Calculated properties

Ta3ZrC4 [Pmmm], neutral Ta monovacancy (site 2 of 2), 32-atom cell / r²SCAN / average outward movement of the atoms coordinating the defect site: 0.051 Å / maximum displacement of a host atom from its unrelaxed position: 0.057 Å
TiMnO4 [Cccm], neutral Ti-on-Mn antisite, 36-atom cell / r²SCAN / computed largest energy gap near the Fermi level: 1.685 eV / computed energy gap between occupied and unoccupied states: 1.685 eV
IrSc2Mg, (110)-oriented film, about 9 Å thick (on the ordered crystal's own axes) / PBEsol / electron work function: 3.62 eV
AuPd2Sc3Mg3, (10-10)-oriented film, about 12 Å thick (on the ordered crystal's own axes), with In for the outermost Mg / PBEsol / N(E) within ~0.2 eV of EF: 0.817 states/eV per atom
B4CO4 [I-4] / GW (G0W0@r2SCAN) / computed band gap: 7.65 eV
Al8Co2Fe [Immm] / PBEsol+DMFT (remark: not the ground state) / maximum long-time d-shell magnetic moment in the paramagnetic phase: 0.629 μ_B / largest instantaneous d-shell magnetic moment: 1.732 μ_B / mass enhancement m*/m: 1.647
Hf4InGeN2 [P-6m2], neutral In vacancy, 32-atom cell / vdW-DF3-opt2 / N(E) within ~0.4 eV of EF: 0.439 states/eV per atom
bixbyite In2O3 [Ia-3] / vdW-DF2 (remark: doubtful: it includes the strain energy of another functional's geometry) / E_form: -1.60 eV/atom [lab value: formation enthalpy -925.8 kJ/mol (298 K, Kubaschewski thermochemical tables)]
(1 0 0) Ga3In2Sb5 surface [I-4m2], 4.4 Å film / PBEsol / γ_surf: 0.42 J m-2
Zn8RhMg3 [R3m] / PET-MAD-S 1.6 (machine-learned potential) / shear modulus (VRH average): 47.01 GPa / VRH Young's modulus: 118.2 GPa / C11: 146.9 GPa / C12: 53.87 GPa / C13: 46.15 GPa / C33: 144.3 GPa
Sr4IrO6 [R-3c] / HSE06 / computed largest energy gap near the Fermi level: 2.333 eV / computed energy gap between occupied and unoccupied states: 1.102 eV / highest spin magnetic moment among all atomic sites: 0.696 μ_B
rhodium (Rh) [R-3m], (0001) slab, 19.6 Å film / rMS-RPBEl / electron work function: 4.91 eV [lab value: Rh (Fm-3m): work function 4.98 eV (thermionic)]
Ir2Si [Pnma] / PBEsol / average volume per atom: 13.3 Å³ per atom
(0 1 0) Au4Pd3 surface [Immm], 7.9 Å film / HSE06 / electron work function: 5.13 eV
Zn4Cu3Ag [P4/mmm], neutral antisite Ag on the Cu sublattice (site 2 of 3), 32-atom cell, from the pure elements / r²SCAN / defect formation energy: 0.12 eV
FeCoNi2 [P-3m1], (10-10) surface, 4.3 Å film / HSE06 / net magnetic moment μ: 1.68 μ_B/atom